Pb3CdSeTe3 in Cm, no. 8 / DFT-PBEsol / average volume per atom 30 Å3/atom
Mg5SSe4 in Imm2, no. 44 / hybrid DFT (HSE06) / average volume per atom 26 Å3/atom
Ge3Te4 in R-3m, no. 166 / BEEF-vdW / average volume per atom 30 Å3/atom
Ru2Al3Ga in C2, no. 5 / TM / average volume per atom 14 Å3/atom
Mg2HfO4 in C2/m, no. 12 / SevenNet-0 (machine-learned potential) / average volume per atom 13 Å3/atom
Sc4IrCoNi2 in R-3m, no. 166 / DFT-PBEsol / average volume per atom 15 Å3/atom
Rb3Tl2AgO2S in P-4m2, no. 115 / DFT-PBEsol / average volume per atom 29 Å3/atom
HgB2C8N8 in P-3m1, no. 164 / rVV10 / average volume per atom 17 Å3/atom
Sb2STe2 in P2/m, no. 10 / vdW-DF3-opt2 / average volume per atom 30 Å3/atom
Cs2K2ZnBiSb in R3m / hybrid DFT (HSE06) / average volume per atom 50 Å3/atom
Zr2TeSe in Amm2, no. 38 / DFT (LDA) / average volume per atom 21 Å3/atom
TaNO in C2/m, no. 12 / DFT-PBEsol / average volume per atom 13 Å3/atom [experiment: volume = 13.51 Å³/atom (diffraction)]
Lu4Sc2Zn5Si in Cm / DFT-PBEsol / average volume per atom 19 Å3/atom
B2 GdAl in Pm-3m, no. 221 / MACE-MPA-0 (machine-learned potential) / average volume per atom 24 Å3/atom
InGaSTe in P-3m1, no. 164 / MACE-MPA-0+D3(BJ) (machine-learned potential) / average volume per atom 28 Å3/atom
AgInS2O8 in C2/m / DFT (r2SCAN) / average volume per atom 13 Å3/atom